Simulation summary

Cu2CdSiS4 (space group Pnma) by r2SCAN+rVV10 → mean atomic volume 19 Å3/atom; vs lab value: Cu2CdSiS4 (Pmn21): volume 19.24 Å³/atom (diffraction)
monoclinic Tl6W2TeO18 (space group P2_1) by r2SCAN+rVV10 → mean atomic volume 13 Å3/atom
cubic Cs3InI4 (space group Im-3m), (110) surface, against: Si by band alignment in G0W0 (on r2SCAN's bands) (remark: about 0.9 eV more on a face of like energy; the crystal distorts in a learned potential) → E_vac − E_VBM at the G0W0 level 6.12 eV, G0W0 electron affinity 1.82 eV, G₀W₀ hole barrier Φ_h from Si at the lowest-energy surface 0.19 eV, quasiparticle barrier height min(Φ_e, Φ_h) from Si at the G_0W_0 level 0.19 eV
triclinic NaLi5Ga7AlSb2Te12 (space group P1) by the study of doping limits (r2SCAN, against HSE06's band edges) → n-type pinning energy below the CBM 0.71 eV, p-type doping limit relative to the valence band maximum 0.62 eV, minimum of the electron and hole doping limits 0.62 eV
TiNiSi-type MnCoSi by r²SCAN → lowest antisite pair formation energy 1.38 eV
orthorhombic Sc3RuBr4 (space group Pnma) by r²SCAN → mass per unit volume 4.30 g/cc, signed distance to the hull of all other phases (positive above) 39 meV atom⁻¹, E_coh 4.44 eV atom⁻¹, density of states at the Fermi level 0.23 per eV per atom
rhombohedral Hg3Hf6N4 (space group R-3m) by r²SCAN → formation energy -1.2 eV atom⁻¹
tetragonal BaCN2 by r²SCAN → mean atomic volume 16 Å3/atom
orthorhombic Sc2Zr7N10 (space group Cmcm) by r²SCAN → total magnetic moment per atom 0.0 μ_B/atom
cubic ZrNi4In (space group F-43m) by r²SCAN → formation energy -0.4 eV atom⁻¹
monoclinic Pt2Zn (space group P2/m), (101) surface by r²SCAN → E_surf 1.5 J m-2
ThCr2Si2-type BaZn2As2, (102) surface by r²SCAN → E_surf 0.5 J m-2
orthorhombic Pt3InSn5 (space group Imm2) by r²SCAN → total magnetic moment per atom 0.0 μ_B/atom
tetragonal CaLa2Sb2 (space group P4/mbm) by r2SCAN+rVV10 → total magnetic moment per atom 0.0 μ_B/atom
monoclinic Ho2OCl3 (space group C2/m) by HSE (remark: 4f levels left out) → computed smallest direct band-gap energy E_g,dir 1.84 eV
rhombohedral Rb3TlSn4O6 (space group R3) by HSE06 with spin-orbit coupling → computed bandgap energy 1.9 eV
tetragonal Sr2ZrGeO6 (space group I4/m) by r²SCAN → total magnetic moment per atom 0.0 μ_B/atom
tetragonal CuAlO2 (space group I-4m2) by r²SCAN → mass per unit volume 4.08 g/cc, signed distance to the hull of all other phases (positive above) 157 meV atom⁻¹, E_coh 5.42 eV atom⁻¹; vs lab value: CuAlO2 (delafossite, R-3m): density 5.06 g/cm³
orthorhombic Ac3MgIr (space group Cmcm) by r2SCAN+rVV10 → mean atomic volume 37 Å3/atom
chalcopyrite LiInS2 (space group I-42d) by r2SCAN+rVV10 → modulus of rigidity (G) 17 GPa, Young's modulus 46 GPa
La2RuIr5 (space group P-3m1), (10-11) surface by r2SCAN+rVV10 → E_surf 2.2 J m-2
triclinic Hg11TcTe4S8 (space group P1) by r2SCAN+rVV10 → mass per unit volume 7.55 g/cc, signed distance to the hull of all other phases (positive above) 155 meV atom⁻¹, E_coh 2.17 eV atom⁻¹, density of states at the Fermi level 0.02 per eV per atom
TiBBi (space group Cmcm) by r²SCAN → formation energy -0.5 eV atom⁻¹
orthorhombic ScGaO3 (space group Pnma) by HSEsol → total magnetic moment per atom 0.0 μ_B/atom